First-principles data

1. BaCu2Se2 (Pnma), +1.5% biaxial strain in the (001) plane: DFT-HSE06 computed band gap 1.7 eV [expt.: unstrained BaCu2Se2 (Pnma): band gap = 1.63 eV (diffuse reflectance)]
2. CrAu2 (I4/mmm), +1.2% [001] uniaxial strain: DFT-PBEsol mean transverse strain -0.479 %
3. C5RuSe5 (C2/c), under 2 GPa: r2SCAN+rVV10+SOC mean electron effective mass 4.15 electron masses
4. Sc2PtCu2 (I4/mmm), -2.4% uniaxial strain along [110], other dimensions held: DFT-r2SCAN mean distance to the nearest neighbour 2.645 Å, shortest distance from Pt to its first shell of neighbours 2.778 Å, longest distance from Pt to its first shell of neighbours 3.281 Å
5. ScCu2O4 (I41/a), fixed GdCu2O4 cell: MACE-MPA-0 (machine-learned potential) elastic constant C44 26.26 GPa, Poisson's ratio (Hill average) 0.355, longitudinal speed of sound in a polycrystal 5.163 km/s, transverse speed of sound in a polycrystal 2.446 km/s, elastic Debye temperature 363.3 K
6. InGa3Al2N6 (R3): PET-OMat-S (machine-learned potential) (remark: without LO-TO splitting) highest zone-center phonon frequency 704 cm⁻¹
7. In4B3P7 (Imm2): DFT-r2SCAN volume 19 Å³ per atom
8. cubic SrCl2: DFT (LDA) formation energy -2.8 eV per atom [expt.: formation enthalpy = -828.85 kJ/mol (alpha, single crystal, 298.15 K, solution calorimetry)]
9. body-centered tetragonal Sn (I4/mmm): DFT-r2SCAN density 7.236 g/cm³, mean distance to the nearest neighbour 3.317 Å, lattice constant a 3.536 Å, mean distance from the Sn site to its 12 nearest neighbours 3.390 Å [expt.: a = 3.182, c = 5.831 Å (diffraction); Sn (β (white, body-centred tetragonal), I41/amd): density = 7.29 g/cm³]
10. BiVH6 (R-3): DFT-r2SCAN mean distance to the nearest neighbour 1.821 Å, mean distance from the H site to its first shell of neighbours 1.779 Å
11. CuGe2P3 (Imm2): DFT-r2SCAN bulk modulus 90 GPa [expt.: CuGe2P3 (alloy, F-43m): bulk modulus = 86.7 GPa]
12. Sc5Sb4Se (I4/m), on the lattice of Sc5Sb4Te: r2SCAN+SOC computed band gap 0.0 eV